TaAsO5 in No. 129, -3.6% strain applied along the [110] axis by r2SCAN -> volume per atom 12.6 Å3/atom
ordered Cd0.6Zn0.4S0.8Se0.2 in No. 160 by AM05 -> heat of formation -0.61 eV/atom
Ti2TaMoNb2C6 in C2, -0.5% biaxial strain in the (001) plane by r2SCAN (remark: without LO-TO splitting) -> highest phonon wavenumber at q = 0 (without LO–TO splitting) 721 1/cm
BaCa3CdTe5 in Cm, on the lattice of BaSrCa3Te5 by PBEsol -> lowest q = 0 optical phonon frequency ν_opt (minus sign if imaginary) 24.96 1/cm, average high-frequency dielectric constant 7.793, long-wavelength index of refraction (isotropic average) 2.792
ordered Mg0.4Hg0.6Se0.6Te0.4 in No. 160, under biaxial strain of +1.5% in the (0001) plane by r2SCAN -> a-axis lattice constant 4.512 Å, lattice parameter c 53.19 Å, mass density 6.069 g/cm³, ⟨dNN⟩ 2.678 Å, minimum distance from Se to its nearest neighbors 2.572 Å, d_max from Se to its first coordination shell 2.728 Å
RbKGaF5 in No. 47 by r2SCAN+D4 -> volume per atom 17.5 Å3/atom
Hf2V2N3 in No. 139 by PBEsol -> heat of formation -1.38 eV/atom
BaMgAg in No. 187 by r2SCAN -> lowest q = 0 optical phonon frequency ν_opt (minus sign if imaginary) 66.72 1/cm
MgPbF6 in No. 225 by PBEsol -> Hill shear modulus 31.99 GPa, modulus of elasticity (Hill average) 83.18 GPa, C11 171.5 GPa, C12 18.25 GPa, C44 16.17 GPa
NaBeP in No. 194 by HSE06 -> calculated smallest valence-to-conduction band gap at the same k-point 2.579 eV
VZrS3Se in No. 8 by rVV10 -> heat of formation -1.19 eV/atom
Ta3Mn in No. 123 by LDA (VWN) -> DOS within ~0.2 eV of EF 1.008 states/eV per atom, average electron speed at the Fermi level 4.493 10⁵ m/s
BaMgZnGa2 in No. 119 by MACE-MPA-0 (machine-learned potential) (remark: without LO-TO splitting) -> highest phonon wavenumber at q = 0 (without LO–TO splitting) 207 1/cm
rock-salt ZnO, -1.5% [111] uniaxial strain, lateral dimensions fixed by r2SCAN -> E_strain 2.213 meV/atom, longitudinal stress in uniaxial tension (+) or compression (−) -4.897 GPa
MgGaAlSeS2Te in No. 1 by HSE06 -> mass density 3.623 g/cm³, ⟨dNN⟩ 2.368 Å, a-axis lattice constant 5.684 Å, b-axis length 5.934 Å, lattice parameter c 6.576 Å, average distance from Se to its 3 nearest neighbors 2.469 Å
Ba2BiSbO6 in No. 12 by rVV10 -> volume per atom 16.3 Å3/atom; vs experimental value: volume 15.54 Å³/atom (diffraction)
SrPb2SnTe4 in No. 123 by r2SCAN (remark: doubtful) -> average high-frequency dielectric constant 18.96, long-wavelength index of refraction (isotropic average) 4.355
CdNbPd2 in P4/mmm by PBEsol (remark: without LO-TO splitting) -> highest phonon wavenumber at q = 0 (without LO–TO splitting) 223 1/cm
Zn2HgAsI3 in No. 6, under biaxial strain of +0.8% in the (010) plane by r2SCAN -> lowest q = 0 optical phonon frequency ν_opt (minus sign if imaginary) 23.43 1/cm
RuPt4 in I4/m by SevenNet-l3i5 (machine-learned potential) (remark: without LO-TO splitting) -> highest phonon wavenumber at q = 0 (without LO–TO splitting) 164 1/cm
HfNbSe2Te2 in No. 164 by rVV10 -> DOS within ~0.2 eV of EF 0.508 states/eV per atom, Hill shear modulus 23.20 GPa, modulus of elasticity (Hill average) 57.18 GPa, C11 100.0 GPa, C12 22.03 GPa, C13 13.56 GPa
TaAl2 in No. 180, at 10 GPa by rVV10 -> DOS within ~0.2 eV of EF 0.670 states/eV per atom
Ni3SnN in Pm-3m by r2SCAN -> lowest q = 0 optical phonon frequency ν_opt (minus sign if imaginary) -56.31 1/cm
LiLuRuH6 in No. 216 by r2SCAN+D3(BJ)-ATM -> static dielectric constant ε0 12.8
V4GaGe in No. 123, under biaxial strain of +2% in the (001) plane by WC -> DOS within ~0.2 eV of EF 0.861 states/eV per atom
LaYO4 in P1 by vdW-DF-cx -> electron effective mass m* 0.70 m0
Ti3Co in Immm, +1.5% shear strain between [100] and [001] by r2SCAN+rVV10 -> DOS within ~0.2 eV of EF 1.076 states/eV per atom, average electron speed at the Fermi level 2.572 10⁵ m/s, E_strain 0.707 meV/atom, τ_shear 1.028 GPa
Sr2ZnO3 in Pnma by PBEsol -> static dielectric constant ε0 14.3
Ba2CaNbO6 in No. 12 by MACE-MPA-0 (machine-learned potential) -> heat of formation -2.83 eV/atom
Al6P4AsSb in No. 156 by TASK -> hole conductivity effective mass (directional harmonic mean) 0.299 m0
Pb4MgS5 in No. 166, at 0.5 GPa by LDA (remark: doubtful: the gap is so narrow that the bands may be crossed or inverted) -> calculated band gap Eg 0.04 eV
MoPt2 in No. 71 by BEEF-vdW -> volume per atom 15.6 Å3/atom; vs experimental value: volume 15.06 Å³/atom (diffraction)